DFT results

We ran r2SCAN on MnCo2PtNi4 (P4/mmm, #123) and found that its density of electronic states g(E) within roughly 0.2 eV on either side of the Fermi level is 0.702 states/eV per atom, its spin polarization ratio near the Fermi energy is -52.95 %, its G_VRH is 73.54 GPa, its Young's modulus E in the Hill approximation is 196.3 GPa, its C11 is 237.7 GPa and its C12 is 208.8 GPa.
We ran HSE06 on CuCd2InSe4 (I-42m) and found that its computed E_gap is 1.07 eV. When CuCd2InSe4 (alloy, F-43m) is measured, the band gap is 1.05 eV.
We ran PBEsol on Hf2ZrTiO8 (Pm, #6) (+2% uniaxial strain parallel to [001]) and found that its cell parameter a is 6.251 Å, its unit-cell parameter b is 3.918 Å, its c is 9.621 Å, its calculated density is 4.398 g/cc, its average nearest-neighbour interatomic distance is 1.931 Å and its d_min(Ti–first shell) is 1.799 Å.
When RuO3 (R-3c, #167) is calculated with LDA, the density of electronic states g(E) within roughly 0.4 eV on either side of the Fermi level is 0.721 states/eV per atom.
We ran r2SCAN+rVV10 on FeBi2F8 (C2/m, #12) (+1% equibiaxial strain in (001)) and found that its highest spin magnetic moment among all atomic sites is 3.527 μB, its ΔE vs. the undeformed cell is 0.982 meV per atom and its average in-plane stress (tensile positive) is 1.086 GPa.
We ran r2SCAN on Pb5Se3Te2 (C2/m, #12) (external pressure of 1.5 GPa) and found that its cell parameter a is 14.68 Å, its unit-cell parameter b is 4.428 Å, its c is 10.81 Å, its calculated density is 8.291 g/cc, its average nearest-neighbour interatomic distance is 3.090 Å and its mean bond length between the Pb site and its 6 nearest neighbours is 3.131 Å.
We ran PET-OMat-S (machine-learned potential) on Mn2Ga2Si (P-3m1, #164) and found that its average volume per atom is 14.5 Å³ per atom.
We ran r2SCAN on ε-Ti2N (-1.2% equibiaxial strain in (110)) and found that its density of electronic states g(E) within roughly 0.2 eV on either side of the Fermi level is 0.444 states/eV per atom, its ΔE vs. the undeformed cell is 5.785 meV per atom and its average in-plane stress (tensile positive) is -6.198 GPa.
When Cs2LiCrH6 (P-3m1, #164) (ferromagnetic order) is calculated with PBEsol, the average volume per atom is 16.3 Å³ per atom.
We ran PET-OMat-S (machine-learned potential) on Pd2NiSn (P4/mmm, #123) and found that its E_form is -0.37 eV/atom.
We ran PET-OMAD-S (machine-learned potential) on Hg3SbI3 (Pm, #6) (remark: without LO-TO splitting) and found that its highest-frequency Γ mode without LO–TO splitting is 177 1/cm.
We ran PBEsol on HfRhPb (Pnma, #62) (at the lattice parameters of HfRhGe) and found that its θD from the mean sound velocity is 270.6 K.
We ran r2SCAN+D3(BJ) on HfSn2Te6 (C2/m, #12) and found that its E_form is -0.39 eV/atom.
When RhPdAs (P4/nmm, #129) is calculated with SevenNet-l3i5 (machine-learned potential), the average volume per atom is 15.8 Å³ per atom.
When TlInF6 (R-3, #148) (at the lattice parameters of TlGaF6) is calculated with TASK (remark: doubtful), the hole effective mass (harmonic mean over directions) is 1.963 m_0.
We ran PBEsol on TiNb3Ga4 (Pmm2, #25) (remark: without LO-TO splitting) and found that its highest-frequency Γ mode without LO–TO splitting is 304 1/cm.